Calculated properties

wurtzite BAs (-2.4% biaxial strain in the (0001) plane) was studied in PBEsol, where its volume per atom equals 13.0 A^3/atom. In the lab, unstrained BAs (F-43m) shows a volume of 13.63 Å³/atom (diffraction). Sr3P2O8 (No. 166) (on the lattice of Ba3P2O8) was studied in PBE0@PBE, where its calculated VBM–CBM gap equals 7.28 eV. SnGeSe2 (Pmn21) was studied in rev-vdW-DF2, where its length of lattice vector a equals 4.033 Å, its unit cell dimension b equals 11.28 Å, its c-axis lattice parameter equals 4.452 Å, its density ρ equals 5.727 g cm⁻³, its mean NN distance equals 2.687 Å and its min. Sn–1NN distance equals 2.789 Å. Within PBEsol+D3(BJ), Na2HCl (No. 166) (+1% biaxial strain in the (10-10) plane) is found to have a volume per atom of 17.5 A^3/atom. Within MACE-MPA-0 (machine-learned potential), SC16 AlAs is found to have a volume per atom of 21.8 A^3/atom. When AlAs (F-43m) is measured, the volume is 22.67 Å³/atom (diffraction). HgGa2Te4 (No. 82) was studied in LDA, where its effective mass of electrons equals 0.07 m₀. Within PBE, MgZnO2 (R3m) is found to have a minimum optical phonon frequency ω_min at the Γ point (imaginary modes negative) of 120.5 cm^-1, a mean high-frequency relative permittivity of 3.833 and a static refractive index n(0) averaged over directions of 1.958. SiC (C2/m) was studied in r2SCAN, where its volume per atom equals 10.8 A^3/atom. When SiC (R3m) is measured, the volume is 10.33 Å³/atom (diffraction). Within PET-MAD-S 1.6 (machine-learned potential), InGaAlP3 (No. 156) is found to have a C44 of 33.63 GPa. Within Tersoff (force field), Ge5Si7 (No. 156) (-1% biaxial strain in the (10-10) plane) is found to have a strain energy per atom of 2.478 meV/atom and a mean in-plane stress (negative in compression) of -1.913 GPa. wurtzite AlN (No. 186) (-1.5% uniaxial strain along [11-20]) was studied in revPBE+D3, where its effective mass of electrons equals 0.31 m₀. ZrWC (No. 156) was studied in PBE, where its DOS near EF (about ±0.2 eV) equals 0.523 states/eV per atom and its mean Fermi velocity ⟨vF⟩ equals 2.054 10⁵ m/s. ScGa2AlN4 (No. 111) was studied in PET-MAD-S 1.6 (machine-learned potential), where its C44 equals 120.1 GPa. Within LDA, BaSnN3 (No. 221) (at 3 GPa) is found to have a volume per atom of 14.4 A^3/atom. Within MACE-MPA-0 (machine-learned potential), CuZnSn2O6 (No. 146) is found to have a minimum optical phonon frequency ω_min at the Γ point (imaginary modes negative) of 108.4 cm^-1. A 2D sheet of WSSe was studied in r2SCAN, where its ionization potential (IP) equals 5.55 eV.